Simulation summary

BaSiP₂O₈ (C2/m), uniaxial [010] strain of -2% by PET-OMAD-S+D3(BJ) (machine-learned potential) => volume 12.1 Å³ per atom
Sc₂RuPd (P4/mmm) by r²SCAN => volume 17.0 Å³ per atom
Pt₃PdSi₂ (C222) by AM05 => volume 15.1 Å³ per atom
MgIn₂SnO₆ (R3), uniaxial [11̄00] strain of +1% by r²SCAN => volume 12.0 Å³ per atom
Bi2ScAlO6 (R-3) by r2SCAN+rVV10 => volume 12.1 Å³ per atom
LaAu₂B₂C (I4/mmm) by GGA-PBEsol => volume 14.2 Å³ per atom
RbKTl₂Br₃Cl (Pm) by GGA-PBEsol => volume 35.5 Å³ per atom
ZrMoSe3Te (P3m1), at 4 GPa by rVV10 => volume 22.7 Å³ per atom
InGaAl₂B₂Sb₆ (Cm) by HSE => volume 26.3 Å³ per atom
VNbMo₄ (P3̄m1) by r²SCAN => volume 15.6 Å³ per atom
CaInAlF₆ (P312) by WC => volume 16.8 Å³ per atom
NaLiSc2Se4 (I-4) by DFT-LDA => volume 26.9 Å³ per atom
tetragonal iron hemiboride by SOGGA => volume 8.6 Å³ per atom [experiment: volume 9.24 Å³/atom (diffraction)]
Zr₄W₄Al₃Ga (Amm2) by HSE => volume 18.0 Å³ per atom
Ba2AlGa3O8 (P1) by GGA-PBEsol => volume 15.4 Å³ per atom
ScGe₂SbSe₅ (Cm) by optB88-vdW => volume 26.3 Å³ per atom